La2InGe (Fm-3m, No. 225) by SevenNet-0 (machine-learned potential) => cell volume per atom 29.3 Å³/atom
Pd2AuAgSn (P3m1, No. 156) by MACE-MPA-0 (machine-learned potential) => C44 18.78 GPa, Poisson's ratio (Voigt–Reuss–Hill average) 0.383, polycrystalline P-wave velocity 3.320 km/s, transverse elastic wave velocity in the polycrystal 1.448 km/s, Debye temperature from elastic constants 180.6 K
MgCdZn3O5 (Imm2, No. 44) by DFT (PBEsol) => softest optical mode frequency at q = 0 (negative if unstable) 58.94 cm⁻¹
InBi2AsTa4O16 (P1) by DFT (PBEsol) (remark: doubtful) => hole conductivity effective mass (directional harmonic mean) 3.396 m_e
La4N2S3 (C2/c, No. 15), uniaxially strained by -3% along [010] by HSE06 hybrid DFT => theoretical direct gap Eg,dir 2.720 eV
Ti2AlSi (P4/mmm, No. 123) by r2SCAN meta-GGA => softest optical mode frequency at q = 0 (negative if unstable) 263.1 cm⁻¹
Ga4AsBi3 (R3m, No. 160) by r2SCAN meta-GGA => theoretical energy band gap 0.00 eV
chalcopyrite CuGaS2 (I-42d), +0.75% biaxial strain in the (001) plane by PET-MAD-S 1.6 (machine-learned potential) => cell volume per atom 18.7 Å³/atom [observed: unstrained CuGaS2 (I-42d): volume = 18.72 Å³/atom (diffraction)]
Ag2Cu (P4/nmm, No. 129) by r2SCAN meta-GGA => enthalpy of formation 0.05 eV/atom
Li2AgGa3O6 (C2/m, No. 12) by HSE06 hybrid DFT => theoretical energy band gap 4.11 eV
Fe3Pb (P63/mmc) by r2SCAN meta-GGA => net magnetic moment μ 2.07 Bohr magnetons per atom
TiIn6 (Fm-3m) by r2SCAN meta-GGA => cell volume per atom 24.2 Å³/atom
TiSiO4 (Cmmm, No. 65) by DFT (PBEsol) (remark: without LO-TO splitting) => maximum zone-center phonon frequency (no LO-TO splitting) 849 cm⁻¹
NiAlGe (F-43m, No. 216), pressure: 8 GPa by N12 => softest optical mode frequency at q = 0 (negative if unstable) 241.7 cm⁻¹
ZrTiNiSi3 (Amm2, No. 38) by DFT (PBEsol) => Debye temperature from elastic constants 433.5 K
Pd3In2Ge (P6/mmm) by HSE06 hybrid DFT => cell volume per atom 19.6 Å³/atom
NSe2O (P-1, No. 2), pressure: 0.5 GPa by HSE06+D3(BJ) => theoretical energy band gap 1.57 eV
CaLaCu (Cmcm, No. 63) by vdW-DF-cx => electronic density of states near the Fermi level (within about 0.2 eV) 1.090 states/eV per atom
SrAuCuSi2 (I-4m2, No. 119) by r2SCAN meta-GGA (remark: without LO-TO splitting) => maximum zone-center phonon frequency (no LO-TO splitting) 364 cm⁻¹
Zn2Al2O5 (Ima2, No. 46) by rigid-ion Morse (force field) => softest optical mode frequency at q = 0 (negative if unstable) -164.9 cm⁻¹
Cd3HgS4 (P-43m, No. 215) by DFT (PBEsol) => cell volume per atom 24.9 Å³/atom
PbBi2S4 (R-3m, No. 166) by DFT-LDA => cell volume per atom 24.8 Å³/atom [observed: PbBi2S4 (Pnma): volume = 24.86 Å³/atom (diffraction)]
AgAl5 (Pmmm, No. 47) by DFT (PBEsol) => isotropically averaged Drude plasma energy 9.440 eV, direction-averaged ρλ 6.906 10⁻¹⁶ Ω m²
CsYHgBr6 (P312, No. 149) by r2SCAN+D3(BJ) => enthalpy of formation -1.78 eV/atom
BaSiO3 (P212121) by HSE06 hybrid DFT => enthalpy of formation -3.09 eV/atom [observed: formation enthalpy = -1623.6 kJ/mol (298 K)]
ScMnNi4 (F-43m, No. 216) by MACE-MPA-0 (machine-learned potential) => cell volume per atom 13.0 Å³/atom
ScAuO3 (Cmmm, No. 65) by DFT-LDA (remark: doubtful) => hole conductivity effective mass (directional harmonic mean) 2.511 m_e
Lu2N (I41/amd, No. 141) by DFT (PBEsol) => C33 146.4 GPa, C44 74.16 GPa, Poisson's ratio (Voigt–Reuss–Hill average) 0.233, polycrystalline P-wave velocity 4.184 km/s, transverse elastic wave velocity in the polycrystal 2.469 km/s, Debye temperature from elastic constants 310.5 K
TaWZr2C4 (Pmm2, No. 25) by DFT (PBEsol) => cell volume per atom 11.9 Å³/atom
Ag2CuSn (Imm2, No. 44) by HSE06 hybrid DFT (remark: doubtful: it includes the strain energy of another functional's geometry) => enthalpy of formation 0.04 eV/atom
Na4Ni5Pd (Cm, No. 8) by PET-OMat-S (machine-learned potential) => compression modulus 51 GPa
cubic perovskite SrFeO3 (Pm-3m, No. 221) by LDA (VWN) => electronic density of states near the Fermi level (within about 0.2 eV) 0.230 states/eV per atom, spin polarisation near the Fermi level -31.09 %, maximum spin magnetic moment on a single atom 2.708 μ_B [observed: ordered moment = 2.7 μB (cubic perovskite, for Fe, spiral order, near-stoichiometric oxygen)]